{"formula": "TiNbN₂", "sg": "P6̄m2, no. 187", "xc": "MACE-MPA-0 (machine-learned potential)", "mean atomic volume [Å3/atom]": 10.4}
{"formula": "CoSn", "sg": "Pm3̄m, no. 221", "case": "keeping the CoGa lattice", "xc": "PBEsol", "mean nearest-neighbour distance [angstrom]": 2.459, "⟨d⟩ from the Sn site to its 8 NNs [angstrom]": 2.459}
{"formula": "LuLi", "sg": "Pm3̄m, no. 221", "xc": "PET-MAD-S 1.6 (machine-learned potential)", "Voigt–Reuss–Hill shear modulus [GPa]": 21.88, "Hill Young's modulus E_H [GPa]": 57.45, "single-crystal elastic constant C11 [GPa]": 73.34, "single-crystal elastic constant C12 [GPa]": 40.14, "single-crystal elastic constant C44 [GPa]": 26.32, "VRH Poisson's ratio": 0.313}
{"formula": "omega-zirconium", "sg": "P6/mmm, no. 191", "xc": "EAM (force field)", "mean atomic volume [Å3/atom]": 23.4, "measured": "Zr (Im-3m): volume = 23.72 Å³/atom (diffraction)"}
{"formula": "body-centered cubic elemental potassium", "case": "under an applied pressure of 6 GPa", "xc": "PBE", "bulk modulus B_0 [GPa]": 22, "measured": "K (Im-3m) at ambient pressure: bulk modulus = 3.2 GPa (isothermal)"}
{"formula": "alpha-Sn", "sg": "Fd-3m", "case": "-0.5% biaxial strain in the (001) plane", "xc": "PBE", "remark": "without LO-TO splitting", "ω_max(Γ) [cm-1]": 179, "measured": "Sn (alpha-Sn, diamond structure, Fd-3m): highest zone-centre phonon = 197 cm⁻¹ (film, Raman spectroscopy)"}
{"formula": "NbVB", "sg": "P3m1", "xc": "PBE", "formation energy from the elements [eV atom⁻¹]": -0.20}
{"formula": "AlCu₃", "sg": "P6̄m2, no. 187", "xc": "r2SCAN", "density of states N(E) averaged over approximately E_F ± 0.2 eV [states/eV per atom]": 0.203, "Fermi-surface average of v_F [10⁵ m/s]": 8.886, "directionally averaged bare plasma frequency [eV]": 6.714, "unscreened plasma energy in the basal plane [eV]": 6.314, "intraband plasma frequency ω_p (E ∥ c) [eV]": 7.450, "direction-averaged ρλ [10⁻¹⁶ Ω m²]": 10.85}
{"formula": "KTaO₃ (potassium metatantalate)", "sg": "Pm3̄m, no. 221", "xc": "GW (G0W0@PBE)", "theoretical bandgap energy [eV]": 3.23, "measured": "band gap = 3.5 eV (perovskite, approximate)"}
{"formula": "ordered In₀.₅Al₀.₅N", "sg": "R3̄m, no. 166", "case": "keeping the ScAlN₂ lattice", "xc": "PBEsol", "bulk modulus B_0 [GPa]": 284}
{"formula": "fcc platinum", "xc": "GFN1-xTB (tight binding)", "mean atomic volume [Å3/atom]": 17.3, "measured": "volume = 15.09 Å³/atom (diffraction)"}
{"formula": "zvyagintsevite (Pd₃Pb)", "xc": "PBEsol", "formation energy from the elements [eV atom⁻¹]": -0.31, "measured": "formation enthalpy = -118.4 kJ/mol (high-temperature direct synthesis calorimetry)"}
{"formula": "MgSr", "sg": "Pm3̄m, no. 221", "xc": "r2SCAN", "density of states N(E) averaged over approximately E_F ± 0.2 eV [states/eV per atom]": 0.845, "Fermi-surface average of v_F [10⁵ m/s]": 5.215}
{"formula": "AlB2-type zirconium boride", "xc": "r2SCAN", "mean atomic volume [Å3/atom]": 10.3, "measured": "volume = 10.18 Å³/atom (diffraction)"}
{"formula": "zincblende aluminium arsenide", "sg": "F4̄3m, no. 216", "case": "under biaxial strain of +0.75% in the (110) plane", "xc": "PBEsol", "density ρ [g/cm³]": 3.657, "mean nearest-neighbour distance [angstrom]": 2.464, "smallest first-neighbour distance of arsenic [angstrom]": 2.464, "distance from As to its farthest first-shell neighbor [angstrom]": 2.472, "out-of-plane strain normal to (110) [%]": -0.460, "measured": "unstrained AlAs (cubic, F-43m): density = 3.76 g/cm³ (300 K)"}
{"formula": "hcp lutecium", "case": "under an applied pressure of 8 GPa", "xc": "PBE", "mean atomic volume [Å3/atom]": 25.5, "measured": "Lu (P63/mmc) at ambient pressure: volume = 29.50 Å³/atom (diffraction)"}
{"formula": "Cu2RhAg", "sg": "P3m1", "xc": "PBEsol", "bulk modulus B_0 [GPa]": 177}
{"formula": "alpha-quartz silicon(IV) oxide", "sg": "P3₁21, no. 152", "xc": "LDA", "CBM effective mass [m0]": 0.60, "measured": "SiO2 (amorphous): electron mass = 0.5 m_e (film, tunnelling effective mass, thermally grown thin oxide, Fowler-Nordheim tunnelling)"}
{"formula": "ordered Mg₀.₂₅Zn₀.₇₅O", "sg": "Pm3̄m, no. 221", "xc": "LDA", "excess enthalpy over a mechanical mixture of Fm3̄m MgO and Fm3̄m ZnO [meV atom⁻¹]": -6.971}
{"formula": "LaCo₂B₂", "sg": "I4/mmm, no. 139", "case": "+1% uniaxial strain parallel to [001]", "xc": "CHGNet 0.3.0 (machine-learned potential)", "lowest optical-branch frequency at the BZ center (negative for an imaginary mode) [cm-1]": 77.81}
{"formula": "HfTaCu₂", "sg": "P6̄m2, no. 187", "xc": "PBEsol", "Θ_D (elastic) [K]": 231.5}
{"formula": "KLiTe", "sg": "P4/nmm, no. 129", "case": "under an applied pressure of 4 GPa", "xc": "PBEsol", "lowest optical-branch frequency at the BZ center (negative for an imaginary mode) [cm-1]": 71.49, "average lattice thermal conductivity at 300 K [W m-1 K-1]": 5.131, "lattice thermal conductivity κ_⊥ (normal to c) at 300 K [W m-1 K-1]": 6.309, "c-axis phonon thermal conductivity κ_ph at T = 300 K [W m-1 K-1]": 2.775, "orientation-averaged phonon thermal conductivity at 300 K for isotopically pure material [W m-1 K-1]": 5.425}
{"formula": "C54 titanium disilicide", "case": "under biaxial strain of -2% in the (001) plane", "xc": "PBEsol", "mean atomic volume [Å3/atom]": 13.3, "measured": "unstrained TiSi2 (Fddd): volume = 14.14 Å³/atom (diffraction)"}
{"formula": "Rb2IBr", "sg": "P4/mmm", "xc": "PBE", "mean atomic volume [Å3/atom]": 48.2}